Ag-Al compound AgAl$_3$, slab cut parallel to the (010) plane, about 12 Å thick ({110} on the underlying cubic axes), with Co for the outermost Ag by r2SCAN+rVV10 → vacuum work function 4.35 eV
cobalt disilicide, slab cut parallel to the (111) plane, about 9 Å thick, with Cu for the outermost Si by PBEsol → vacuum work function 4.45 eV
TiNbO4, (100) film, about 10 Å thick ({110} on the underlying tetragonal axes) by revPBE+U → vacuum work function 4.61 eV
nickel monosilicide, slab cut parallel to the (001) plane, about 8 Å thick by LDA → vacuum work function 4.47 eV
molybdenum monophosphide(11$\bar{2}$0) slab [P6$_3$/mmc, hexagonal], 4.8 Å film by PBEsol → vacuum work function 4.51 eV
nickel(001) slab, 8.7 Å film by PBEsol → vacuum work function 5.07 eV; vs measured: work function 5.22 eV ((001) face)
VSnS4 [C2/m], sheet, 1 layer by PBE+D3(BJ) → vacuum work function 5.94 eV
Fe-Rh-Co compound Fe$_2$RhCo [Cmcm, orthorhombic], (001) surface, 8.3 Å film by PBE → vacuum work function 4.79 eV
Lu$_2$PBi(11$\bar{2}$0) slab [R$\bar{3}$m, rhombohedral], 6.0 Å film by PBE → vacuum work function 3.96 eV
PtCoGeSi(100) slab [P2$_1$, monoclinic], 4.8 Å film by r2SCAN → vacuum work function 4.86 eV
ordered In$_{0.25}$Al$_{0.75}$, slab cut parallel to the (0001) plane, about 8 Å thick by PBE → vacuum work function 3.87 eV
manganese bismuth arsenide (Mn$_2$BiAs) [P$\bar{6}$m2, hexagonal], (11$\bar{2}$0) surface, 3.8 Å film by WC → vacuum work function 4.31 eV
monoclinic VReSi4 (100) surface [C2/m, No. 12], film thickness 7.7 Å by PBEsol → vacuum work function 4.51 eV
Co3Cu2 [Immm], (001) surface, 12.6 Å film by PBE → vacuum work function 4.44 eV
copper zinc oxide (CuZnO$_2$) [P3m1, trigonal], (11$\bar{2}$0) surface, 8.0 Å film by PBE+U → vacuum work function 5.73 eV
InTe [Fm-3m], (001) surface, 12.3 Å film by PBE → vacuum work function 4.26 eV
tin(IV) oxide, In$_{\mathrm{Sn}}$ center in a sheet, 14.3% In by HSE06 → vacuum work function 8.88 eV
CuAu-type BiNa(110) slab, 12.2 Å film by optB88-vdW → vacuum work function 3.75 eV
Y$_8$Cl$_7$F, two-dimensional crystal by PBE (remark: doubtful) → vacuum work function 4.62 eV
hafnium vanadium sulfide (HfVS$_4$) [C2/m, monoclinic], two-dimensional crystal, 2 layers by PBE+D3(BJ) → vacuum work function 5.84 eV
Ti$_2$BC, slab cut parallel to the (100) plane, about 9 Å thick (on the ordered crystal's own axes), with Mn for the outermost Ti by r2SCAN → vacuum work function 4.35 eV
elemental gallium-I(010) slab, 15.3 Å film by LDA → vacuum work function 4.72 eV; vs measured: Ga (Cmce): work function 4.19 eV
iron monoselenide [P4/nmm, tetragonal], two-dimensional crystal, 2 layers by LDA (remark: doubtful) → vacuum work function 4.58 eV; vs measured: FeSe (P4/nmm): work function 5.05 eV (on the (001) face, by laser photoemission, on a cleaved crystal)
TiSeTe [P3m1, trigonal], two-dimensional crystal, 1 layer by PBE+rVV10L (remark: doubtful) → vacuum work function 4.80 eV